- MnP-type PtSi: GGA-PBEsol cell volume per atom 14.9 Å³/atom; vs measured: volume = 14.95 Å³/atom (diffraction)
- Bi2 Na2 O3 S1 (Imm2): GGA-PBE cell volume per atom 20.6 Å³/atom
- β-Si$_3$N$_4$: PET-MAD-S 1.6 (machine-learned potential) cell volume per atom 10.4 Å³/atom; vs measured: volume = 10.40 Å³/atom (295 K, diffraction)
- CaCdSn2O6 (R3): SevenNet-0 (machine-learned potential) cell volume per atom 13.7 Å³/atom
- S1 Se1 W1 (R3m): PBE+D3(BJ) cell volume per atom 18.5 Å³/atom
- Ru2ZnGe (P4/mmm): SevenNet-l3i5 (machine-learned potential) cell volume per atom 14.1 Å³/atom
- Cu1 Ta1 (R-3m): ADP (force field) (remark: doubtful: it relaxed to a cell whose proportions differ from the given one's by over 8%) cell volume per atom 16.0 Å³/atom
- Al1 In1 N2 (Pna2$_1$): GGA-PBE cell volume per atom 13.0 Å³/atom
- Cr1 N5 Ti3 Zr1 (Cm): GGA-PBEsol cell volume per atom 9.7 Å³/atom
- TaWS4 (Cm): r²SCAN+rVV10 cell volume per atom 18.7 Å³/atom
- L12 PtAu$_3$: CHGNet 0.3.0 (machine-learned potential) cell volume per atom 17.4 Å³/atom
- Ge3 Ir4 Ni2 Pd2 Si5 (Pm): GGA-PBEsol cell volume per atom 14.1 Å³/atom